Simulation summary

Within r²SCAN+rVV10, the neutral point defect S_i in ordered W0.75Mo0.25S0.5Se1.5 in P-6m2 (supercell size: 36 atoms) is found to have a theoretical largest gap near EF of 0.487 eV and a theoretical gap between the highest occupied and lowest unoccupied levels of 0.487 eV.
Pb4Sn3Se7 in C2/m was studied in DFT-HSE06, where its theoretical largest gap near EF equals 0.272 eV and its theoretical gap between the highest occupied and lowest unoccupied levels equals 0.272 eV.
Within DFT-HSE06, Sr2ZnTe2F2 in P-4m2 is found to have a theoretical largest gap near EF of 2.686 eV and a theoretical gap between the highest occupied and lowest unoccupied levels of 2.686 eV.
The point defect Sr_Ba (10-fold site) in Ba4OBr6 in P63mc (1 in every 16 substituted) was studied in vdW-DF3-opt2, where its theoretical largest gap near EF equals 4.187 eV and its theoretical gap between the highest occupied and lowest unoccupied levels equals 4.187 eV.
Within DFT-HSE06, the point defect Mo_Ga in cubic gallium monoarsenide (1 in every 16 substituted) is found to have a theoretical largest gap near EF of 0.847 eV, a theoretical gap between the highest occupied and lowest unoccupied levels of 0.000 eV, a total magnetization of the cell of 1 μ_B and a maximum spin magnetic moment on a single atom of 0.913 μ_B. In experiments on undoped GaAs (F-43m), the band gap is 1.43 eV (bulk).
Within HISS, the neutral point defect Te_Se in a sheet of Pt3TeS4Se (supercell size: 36 atoms) is found to have a theoretical largest gap near EF of 2.396 eV and a theoretical gap between the highest occupied and lowest unoccupied levels of 2.396 eV.
Within DFT-HSE06, GaAl4P4Sb in Cm is found to have a theoretical largest gap near EF of 0.625 eV and a theoretical gap between the highest occupied and lowest unoccupied levels of 0.625 eV.
CaCu3Sn4O12 in Im-3 was studied in HISS, where its theoretical largest gap near EF equals 4.533 eV, its theoretical gap between the highest occupied and lowest unoccupied levels equals 4.533 eV and its maximum spin magnetic moment on a single atom equals 0.777 μ_B.
Vanadium replacing cadmium in CdIn2O4 (cadmium indium oxide) in I41/amd (1 in every 4 substituted) was studied in DFT-PBEsol (remark: doubtful: the moment doesn't fit the electron count, so bands are partly filled on this k-mesh), where its theoretical largest gap near EF equals 1.072 eV and its theoretical gap between the highest occupied and lowest unoccupied levels equals 0.000 eV.
Ru substituting for Ag in chalcopyrite AgAlSe2 in I-42d (1 in 10) was studied in DFT-PBEsol (remark: doubtful), where its theoretical largest gap near EF equals 0.225 eV. In the lab, undoped AgAlSe2 (I-42d) shows a band gap of 2.55 eV.
The point defect Se_Mg in MgCN2 (magnesium carbodiimide) in R-3m (dopant: Se, 12.5%) was studied in DFT (LDA), where its theoretical largest gap near EF equals 1.661 eV and its theoretical gap between the highest occupied and lowest unoccupied levels equals 1.661 eV.
Fe substituting for Mo in alpha-MoO3 in Pnma (12.5% Fe) was studied in rVV10 (remark: doubtful), where its theoretical largest gap near EF equals 0.372 eV. In experiments on undoped MoO3 (Pnma), the optical gap is 3.05 eV (approximate).